DFT results

Ga$_2$LiSbSe$_2$ (space group I$\bar{4}$m2), light: sun, lifetime: 1, gap: HSE06, bands: semilocal, shift: 0.8 by HSE06, with r2SCAN's spin-orbit correction and a shift set by hand (remark: with an input set by hand) => theoretical bandgap of the PV cell absorber 1.53 eV
tungsten dinitride (space group Fd$\bar{3}$m), non-spin-polarized by DFT-r2SCAN => atomic volume 26 Å3/atom; vs observed: WN2 (R-3m): volume 13.18 Å³/atom (diffraction)